Computed values

According to DFT-PBEsol, MgNiCr4O8 (F-43m) (+1.2% biaxial strain in the (111) plane) has a lattice constant a of 8.317 Å, a density of 4.839 g/cm³, a mean distance to the nearest neighbour of 1.974 Å, a shortest distance from O to its first shell of neighbours of 1.970 Å, a longest distance from O to its first shell of neighbours of 1.989 Å and a strain normal to the (111) plane of -1.432 %.
At the DFT-PBEsol level, ordered Ge1.5Sn1.5N4 (#166) shows a lattice constant a of 6.121 Å, a lattice constant c of 14.97 Å, a density of 7.037 g/cm³ and a mean distance to the nearest neighbour of 1.976 Å.
At the DFT-r2SCAN level, ordered W0.5Mo0.5N (#9) ((001) plane strained biaxially by -3%) shows a lattice constant a of 5.568 Å, a lattice constant b of 9.738 Å, a lattice constant c of 5.787 Å, a density of 13.03 g/cm³, a mean distance to the nearest neighbour of 2.143 Å and a shortest distance from N to its first shell of neighbours of 2.130 Å.
According to DFT-PBE, ordered Sc0.8Ga0.2N (#12) ((100) plane strained biaxially by +2%) has a lattice constant a of 10.47 Å, a lattice constant b of 3.230 Å, a lattice constant c of 7.893 Å, a density of 4.596 g/cm³, a mean distance to the nearest neighbour of 2.226 Å and a shortest distance from Ga to its first shell of neighbours of 2.229 Å.
According to DFT-PBE, ordered In0.5Ga1.5NAs (#6) (uniaxial [010] strain of +1%) has a lattice constant a of 6.160 Å, a lattice constant b of 3.745 Å, a lattice constant c of 6.435 Å, a density of 5.614 g/cm³, a mean distance to the nearest neighbour of 2.126 Å and a shortest distance from In to its first shell of neighbours of 2.299 Å.
At the DFT-PBEsol level, N3Ta2V (#174) shows a lattice constant a of 5.084 Å, a lattice constant c of 2.819 Å, a density of 11.97 g/cm³ and a mean distance to the nearest neighbour of 2.046 Å.
At the DFT-PBEsol level, ordered Ge0.5Si2.5C (#160) shows a lattice constant a of 3.298 Å, a lattice constant c of 36.59 Å, a density of 3.428 g/cm³, a mean distance to the nearest neighbour of 2.074 Å, a shortest distance from C to its first shell of neighbours of 1.903 Å and a longest distance from C to its first shell of neighbours of 1.995 Å.
At the PBE+D3(BJ) level, ordered NbW0.5Mo0.5S4 (#8) shows a lattice constant a of 24.45 Å, a lattice constant b of 3.232 Å, a lattice constant c of 5.602 Å, a density of 5.562 g/cm³, a mean distance to the nearest neighbour of 2.417 Å and a β of the conventional cell of 103.1 °.
At the DFT-PBEsol level, Co5Ge3Ni2Si (#187) (P = 3 GPa) shows a lattice constant a of 3.868 Å, a lattice constant c of 9.700 Å, a density of 8.693 g/cm³, a mean distance to the nearest neighbour of 2.292 Å, a shortest distance from Si to its first shell of neighbours of 2.233 Å and a longest distance from Si to its first shell of neighbours of 2.531 Å.
According to DFT-r2SCAN, Ba3HfTi2O9 (Amm2) has a lattice constant a of 4.069 Å, a lattice constant b of 17.18 Å, a lattice constant c of 5.729 Å, a density of 6.885 g/cm³ and a mean distance to the nearest neighbour of 2.146 Å.
At the DFT-PBE level, paraelectric lithium niobate ((0001) plane strained biaxially by +1%) shows a lattice constant a of 5.274 Å, a lattice constant c of 13.69 Å, a density of 4.468 g/cm³, a mean distance to the nearest neighbour of 2.004 Å, a shortest distance from Li to its first shell of neighbours of 2.023 Å and a longest distance from Li to its first shell of neighbours of 2.023 Å. In experiments on unstrained LiNbO3 (R-3c), a = 5.138, c = 13.499 Å (diffraction). In experiments on unstrained LiNbO3 (R3c), the density is 4.64 g/cm³ (298 K).
According to DFT-PBE, Nb2O8ScY (#1) (uniaxial [010] strain of -1.5%) has a lattice constant a of 5.171 Å, a lattice constant b of 5.073 Å, a lattice constant c of 5.387 Å, a density of 5.314 g/cm³, a mean distance to the nearest neighbour of 2.014 Å and a shortest distance from Y to its first shell of neighbours of 2.190 Å.
At the DFT-r2SCAN level, AgAl12CuPt2 (#156) (P = 20 GPa) shows a lattice constant a of 4.163 Å, a lattice constant c of 15.00 Å, a density of 6.532 g/cm³ and a mean distance to the nearest neighbour of 2.444 Å.
At the DFT-PBE level, CCo3Fe3Ga2 (#99) ((001) plane strained biaxially by -0.5%) shows a lattice constant a of 3.752 Å, a lattice constant c of 7.192 Å, a density of 8.130 g/cm³, a mean distance to the nearest neighbour of 2.183 Å, a shortest distance from Co to its first shell of neighbours of 1.876 Å and a longest distance from Co to its first shell of neighbours of 1.887 Å.
According to DFT-PBEsol, BiCaMg2P (#156) ((11-20) plane strained biaxially by +3.6%) has a lattice constant a of 4.566 Å, a lattice constant c of 7.516 Å, a density of 4.149 g/cm³, a mean distance to the nearest neighbour of 2.775 Å, a shortest distance from Mg to its first shell of neighbours of 2.646 Å and a longest distance from Mg to its first shell of neighbours of 2.847 Å.
According to DFT-PBE, ScCr2C2 (Fddd) has a lattice constant a of 6.493 Å, a lattice constant b of 8.169 Å and a lattice constant c of 8.420 Å.